Simulation summary

When Cu2Ti2VZr3 (space group C2) (using the Zr3Ti2VPd2 cell parameters) is calculated with PBEsol, the calculated Eg is 0.0 eV. When ordered AlTe0.5Se0.5 (space group P3m1) is calculated with HSE06+D3, the volume per atom is 28 Å3/atom. We ran HSE06 on ordered ZnSi0.25Ge0.75O3 (space group Cm) ((010) plane strained biaxially by +2%) and found that its calculated minimum direct band gap is 4.824 eV, its E(ε) − E(0) is 1.160 meV atom⁻¹ and its mean in-plane normal stress in the tension-positive convention is 0.947 GPa. When NaNbTe2 (space group P-6m2) is calculated with PBEsol, the volume per atom is 25 Å3/atom. When AgAsCa (space group P6_3mc) is calculated with PBEsol, the volume per atom is 21 Å3/atom. In experiments on AgAsCa (P-62m), the volume is 21.32 Å³/atom (diffraction). When TiNbN2 (space group P4/mmm) (+1.6% biaxial strain in the (001) plane, other dimensions held) is calculated with LDA, the electronic density of states near the Fermi level (within about 0.2 eV) is 0.491 states/eV per atom, the avg. Fermi velocity vF is 7.548 10⁵ m/s and the mean in-plane normal stress in the tension-positive convention is 12.36 GPa. When AgAu5Sb4Sn4 (space group P-1) (under an applied pressure of 4 GPa) is calculated with PET-OMAD-S (machine-learned potential), the volume per atom is 23 Å3/atom. We ran r2SCAN on BrCdCl2Rb (space group P4/mmm) (-1% axial strain in the [001] direction) and found that its electron effective mass is 0.24 m_0. When AgNb3Ta2 (space group Cmmm) is calculated with r²SCAN+rVV10, the electronic density of states near the Fermi level (within about 0.2 eV) is 0.997 states/eV per atom. We ran rev-vdW-DF2 on ZrTaNbWS8 (space group Cm) and found that its calculated Eg is 0.0 eV. When CdF6Hf (space group P4/mmm) ((001) plane strained biaxially by -1.5%) is calculated with LDA, the volume per atom is 18 Å3/atom. We ran mBJ on HfV2WO10 (space group P4) (remark: doubtful: the cell's symmetry or starting geometry may have kept it from a lower structure) and found that its E_onset (α = 10 μm⁻¹) is 3.708 eV. When Ge2O5Sc2 (space group P-3m1) is calculated with r2SCAN (remark: doubtful: it includes the strain energy of another functional's geometry), the ΔEf is -2.3 eV per atom. When A15 triniobium aluminide (space group Pm-3n) (under an applied pressure of 4.5 GPa) is calculated with PBEsol+DMFT, the max. long-lived d moment (PM state) is 0.164 Bohr magnetons, the largest equal-time local magnetic moment of any d shell is 1.740 Bohr magnetons and the quasiparticle mass renormalisation is 1.129. We ran LDA on Mn3PdPt2 (space group P3m1) (remark: not the ground state) and found that its calculated Eg is 0.0 eV. When Ag5Al6 (space group Immm) (at 3 GPa) is calculated with r2SCAN, the volume per atom is 16 Å3/atom.